DFT results

compound & symmetry & functional & Debye temp. [K] & experiment \\
\hline
SmPd2Al3 & P6/mmm & B3LYP & 361 & - \\
Nb2AlC MAX phase & P63/mmc & r2SCANh & 581 & Debye temperature = 577 K (polycrystal, from elastic constants, ultrasonic speeds of sound) \\
Mn5Si3-type Zr5Si3 & - & r2SCAN0 & 503 & Debye temperature = 434 K (calorimetric, low-temperature specific heat) \\
spinel MnCr2S4 & Fd-3m & r2SCAN0 & 410 & - \\